According to DFT (PBEsol), Ga6N3As2Sb (space group #8) has a theoretical E_g of 0.0 eV.

According to DFT (PBEsol), La3Ni2O6 (space group #139) (+2.4% biaxial strain in (001), no Poisson relaxation) has a theoretical E_g of 0.0 eV.

At the CAM-B3LYP level, Sr3MoO6 (space group #12) (P = 20 GPa) shows a theoretical E_g of 7.0 eV.

According to HSE06 hybrid DFT, Al3In3Se2S4 (space group P1) has a theoretical E_g of 0.8 eV.

At the DD-r2SCANH level, Sn2BO3Br (space group P321) (on the lattice of Pb2BO3Br) shows a theoretical E_g of 4.2 eV.

According to HSE06 hybrid DFT, CoPtNiSi3 (space group #25) (under uniaxial strain of -3.6% in the [100] direction) has a theoretical E_g of 0.0 eV.

According to HSE06 hybrid DFT, BaSr2MgTe4 (space group #2) has a theoretical E_g of 2.1 eV.

According to LAK, Bi2Ge3O9 (space group P63/m) (-3.6% biaxial strain in the (11-20) plane, other dimensions held) has a theoretical E_g of 3.9 eV.

At the HSE06 hybrid DFT level, MnGeO3 (space group #155) (remark: not the ground state) shows a theoretical E_g of 1.8 eV.

At the r2SCANh level, PdTe2Br6 (space group #2) shows a theoretical E_g of 1.6 eV.

At the HSE06 hybrid DFT level, Rb6Fe2O5 (space group #8) shows a theoretical E_g of 2.6 eV.

At the r2SCAN meta-GGA level, Rh3AgCu2Al2 (space group #47) (under uniaxial strain of +0.8% in the [010] direction) shows a theoretical E_g of 0.0 eV.

According to MS-PBEl, BeAg2GeSe4 (space group Aem2) has a theoretical E_g of 0.0 eV.

At the DFT-LDA level, Pb2SBr2 (space group R-3m) shows a theoretical E_g of 1.3 eV.

According to GW (G0W0 from HSE06), GaNbF8 (space group Cmmm) has a theoretical E_g of 8.2 eV.

According to DFT (PBEsol), In4Al2P3As3 (space group P3m1) (on the lattice of In4Ga2P3As3) has a theoretical E_g of 0.5 eV.

At the HSE12s level, AlO2 (space group #2) shows a theoretical E_g of 5.6 eV.

At the QSGW level, GaAlPAs (space group P3m1) shows a theoretical E_g of 2.2 eV.

According to GLLB-SC, Kr (space group #225) (P = 1 GPa) has a theoretical E_g of 12.3 eV. As measured, Kr (solid, Fm-3m) at ambient pressure has a band gap of 11.7 eV.

At the HSE06+D3(BJ) level, HfSnS3Se (space group #8) shows a theoretical E_g of 0.6 eV.

According to PBEsol0, GeS2 (space group #92) has a theoretical E_g of 3.6 eV. In experiments on GeS2 (amorphous, glass), the optical gap is 3.2 eV (approximate).

At the DD-r2SCANH level, VNO2F6 (space group #65) (P = 0.5 GPa) shows a theoretical E_g of 7.7 eV.

According to DFT-LDA, Bi5As4Te (space group #71) has a theoretical E_g of 0.0 eV.

According to r2SCAN meta-GGA, Ti3CoPt2Si3 (space group #156) (under biaxial strain of +1% in the (0001) plane) has a theoretical E_g of 0.0 eV.

At the HSE06 hybrid DFT level, MgNa2SnS4 (space group #82) (in the MgNa2SnSe4 lattice) (remark: doubtful: it relaxed to a cell whose proportions differ from the given one's by over 8%) shows a theoretical E_g of 3.2 eV.

At the HSE06 hybrid DFT level, Hf6NO (space group #143) shows a theoretical E_g of 0.0 eV.

At the LAK level, ScHfN (space group #187) shows a theoretical E_g of 0.0 eV.

According to HSE06 hybrid DFT, CoAg2Cu2 (space group #139) (+2% biaxial strain in (001), no Poisson relaxation) has a theoretical E_g of 0.0 eV.

According to HSE06 hybrid DFT, CuMn2InS4 (space group #121) (in the CuMn2InSe4 lattice) has a theoretical E_g of 2.0 eV.

According to HSE06 hybrid DFT, AuCd2AlTe4 (space group #121) (in the AgCd2AlTe4 lattice) has a theoretical E_g of 1.2 eV.

At the WC level, SrCaSnPbTe4 (space group P2/m) (+3% uniaxial strain along [010], other dimensions held) shows a theoretical E_g of 1.2 eV.

At the r2SCANh level, NaBiS2 (space group #6) shows a theoretical E_g of 1.9 eV. As measured, NaBiS2 (alloy, Fm-3m) has a band gap of 1.4 eV (nanostructure, optical absorption).